Computed values

[PET-OMat-S (machine-learned potential)] rhombohedral C1 N4 Y5 in R-3m (remark: without LO-TO splitting): ω_max(Γ) = 532 1/cm
[MS2] Hf2ZrAuN in P4/mmm: calculated bandgap = 0.00 eV
[r2SCAN+D3(BJ)] (100) monoclinic Ir1 Mo3 Pt2 surface in P2/m, 9.7 Å film: average DOS within approximately ±0.2 eV of the Fermi level = 0.750 states/eV per atom
[r2SCAN] (010) monoclinic As1 Bi2 La4 N2 surface in C2/m, 4.2 Å film: γ_surf = 0.70 J/m^2
[PBEsol] orthorhombic Bi1 Cs1 Rb1 Tl1 in Imm2: VRH shear modulus G = 6.46 GPa, Hill-averaged Young's modulus = 16.48 GPa, Poisson's ratio (Voigt–Reuss–Hill average) = 0.276, longitudinal wave velocity of the polycrystalline aggregate = 1.850 km s⁻¹, aggregate shear-wave velocity VS = 1.029 km s⁻¹, Debye temperature ΘD from the average sound velocity = 97.37 K
[HISS] (100) tetragonal Ga2 Ti2 Y1 surface in I4/mmm, 4.0 Å film: calculated bandgap = 0.00 eV
[HISS] hexagonal Te2 W1 in P-6m2: calculated lowest direct band-gap energy E_dir = 1.416 eV
[PBEsol] (100) triclinic Pd13 Rh2 surface in P-1, 9.0 Å film: work function = 4.97 eV
[HSE06@PBE] hexagonal Au1 O2 Y1 in P63/mmc, neutral O self-interstitial (O_i), 32-atom cell: calculated largest energy gap near the Fermi level = 0.927 eV
[PBEsol] Ni2AgCuIn2 in P3m1, (11-20) surface, 6.5 Å film: calculated bandgap = 0.00 eV
[PBEsol+DMFT] FeCo3Ga2 in P4/mmm, Zn substituting for Fe, 1 in 4: largest long-lived d-shell local moment in the paramagnetic state = 2.554 μB, max. d-shell μ_inst = 2.769 μB
[HSE06] Co3PdNi2 in P3m1: net spin moment = 1.33 Bohr magnetons per atom
[r2SCAN] triclinic Cd3 S3 Te1 Zn1 in P1, substitutional Sb on the Cd site (Sb_Cd) (site 2 of 6), 1 in 12: substitution energy E_sub = 2.46 eV
[LDA] (101) tetragonal Al5 Rh1 Ru4 surface in P4/mmm, 8.7 Å film: work function = 4.28 eV
[HSE06+D3(BJ)] triclinic As1 Au1 S4 in P-1, substitutional Sb on the S site (Sb_S) (site 1 of 4), 1 in 24: calculated largest energy gap near the Fermi level = 1.164 eV, calculated energy of the lowest unoccupied state relative to the highest occupied state = 0.000 eV
[r2SCAN+rVV10] triclinic I10 Ni1 Y6 in P-1, substitutional Ti on the Y site (Ti_Y) (site 1 of 3), 1 in 12: cell spin magnetic moment = 1 μB, maximum spin magnetic moment on a single atom = 1.099 μB
[r2SCAN] delafossite AgInO2 in R-3m, substitutional Sc on the In site (Sc_In), 1 in 7: a-axis lattice constant = 3.274 Å, lattice parameter c = 18.91 Å, average nearest-neighbor distance at the 6-coordinate dopant site = 2.129 Å, relative change in volume per atom = -0.828 %
[MS-PBEl] cubic Fe3 Sn1 in Fm-3m, substitutional Zn on the Fe site (Zn_Fe) (next to 4 Fe and 4 Sn), 16.7% Zn: average DOS within approximately ±0.4 eV of the Fermi level = 0.613 states/eV per atom, spin polarization near EF = -35.43 %, cell spin magnetic moment = 12.06 μB, maximum spin magnetic moment on a single atom = 2.512 μB
[WC] Sr3Mg2Au4Ga2 in P-3m1, neutral Sr vacancy (12-fold site), 33-atom cell, from the pure elements (remark: doubtful: it includes the strain energy of another functional's geometry): defect formation energy = 3.60 eV
[PBEsol] hexagonal Ga1 La6 Sb2 in P-62m: ΔHf = -0.74 eV atom⁻¹
[r2SCAN] monoclinic Ca1 Ga2 La2 Ni4 in C2/m, substitutional Mn on the Ni site (Mn_Ni) (4-fold site), 1 in 12: average DOS within approximately ±0.4 eV of the Fermi level = 0.624 states/eV per atom, spin polarization near EF = -2.76 %, cell spin magnetic moment = 3.313 μB, maximum spin magnetic moment on a single atom = 3.728 μB
[B3LYP] triclinic Al1 Ga6 In1 Se4 Te4 in P1 (remark: doubtful: it includes the strain energy of another functional's geometry): formation energy referenced to the Cm phases of InGa3Te2Se2 and AlGa3Te2Se2 = -0.379 meV/atom
[LDA] Be4B in P4/nmm, neutral B-on-Be antisite (11-fold site), 40-atom cell: average DOS within approximately ±0.4 eV of the Fermi level = 0.094 states/eV per atom
[rev-vdW-DF2] monoclinic Ag1 Ga1 S1 Se1 in Pc: calculated bandgap = 0.76 eV [expt.: Ag1 Ga1 S1 Se1 (alloy, I-42d): band gap = 2.33 eV (nanostructure, UV-vis absorption edge extrapolation)]